First-principles data

Q: What does HSE06+BSE give for post-perovskite MgGeO₃ (P = 8 GPa)?
A: The refractive index at 589 nm including excitonic effects is 1.983.
When MgGeO3 (phase not stated) at ambient pressure is measured, the refractive index is 1.741 (at 589 nm, least principal value).

Task: estimate the PBEsol result for Y₂InGaAl₃As₇ (Cm).
Answer: volume 26.1 Å³/atom

Q: What does PET-OMat-S+D3(BJ) (machine-learned potential) give for Hg3S2Se (P63mc) (+3% biaxial strain in the (0001) plane)?
A: The volume is 28.0 Å³/atom.

Task: estimate the HSE06 result for tetragonal PbTiO₃ (under +2.25% shear between [110] and [001]).
Answer: average distance from each atom to its closest neighbor 1.960 Å, shortest center-to-vertex distance in the O coordination polyhedron 1.716 Å and distance from oxygen to the furthest atom in its first coordination sphere 1.986 Å

Q: What does SevenNet-l3i5 (machine-learned potential) give for Ba₂NbSnO₆ (P4/mmm)?
A: The c44 is 68.48 GPa, the νH is 0.235, the longitudinal sound speed in the polycrystalline material is 5.668 km s⁻¹, the polycrystalline shear wave velocity is 3.334 km s⁻¹ and the Debye temperature from elastic constants is 448.3 K.

Task: estimate the r2SCAN+D3(BJ) result for Sc₂OIBr (C2/m).
Answer: heat of formation -2.33 eV/atom

Task: estimate the r²SCAN result for Ag₈Li (P3̄m1) (-0.75% [0001] uniaxial strain).
Answer: unit cell dimension a 2.912 Å, lattice parameter c 20.83 Å, crystal density 9.446 g/cm^3, average distance from each atom to its closest neighbor 2.840 Å, shortest center-to-vertex distance in the Ag coordination polyhedron 2.756 Å and distance from silver to the furthest atom in its first coordination sphere 2.912 Å

Task: estimate the MACE-MPA-0 (machine-learned potential) result for V₃Cr₄Si (Pmmm) (remark: without LO-TO splitting).
Answer: highest Γ-point phonon frequency 356 1/cm

Task: estimate the HSE06 result for NiVO₄ (C2/m) (remark: doubtful: it includes the strain energy of another functional's geometry).
Answer: heat of formation -1.77 eV/atom

Task: estimate the MACE-MPA-0+D3(BJ) (machine-learned potential) result for wurtzite CdTe (P6₃mc).
Answer: volume 35.1 Å³/atom
In the lab, CdTe (F-43m) shows a volume of 34.01 Å³/atom (diffraction).

Task: estimate the PBEsol+SOC result for MoCu₃Co₂ (P6̄m2) (same cell size and shape as MoRu₃Co₂).
Answer: net magnetization 0.59 Bohr magnetons per atom

Q: What does PBEsol give for CrSn₂O₆ (P4₂/mnm) (-2.4% [110] uniaxial strain)?
A: The reflectance R at λ = 589 nm is 19.93 %, the optical constant n at 589 nm is 2.504, the imaginary part of the refractive index at 589 nm is 0.480, the optical constant n at 193 nm is 1.869 and the imaginary part of the refractive index at 193 nm is 1.282.

Q: What does PET-OMat-S (machine-learned potential) give for BaMgCdGa₂ (F222) (remark: without LO-TO splitting)?
A: The highest Γ-point phonon frequency is 214 1/cm.

Q: What does SevenNet-0 (machine-learned potential) give for Zr5Mo (Cmmm) (at 16 GPa) (remark: doubtful: it relaxed to a cell whose proportions differ from the given one's by over 8%)?
A: The volume is 18.8 Å³/atom.

Q: What does LDA give for AlGaSe₂ (Cm)?
A: The computed direct band gap is 1.289 eV.

Task: estimate the r²SCAN result for Pb₃HfTi₂O₉ (Pm).
Answer: average of the 6 shortest interatomic distances from the Hf site 2.079 Å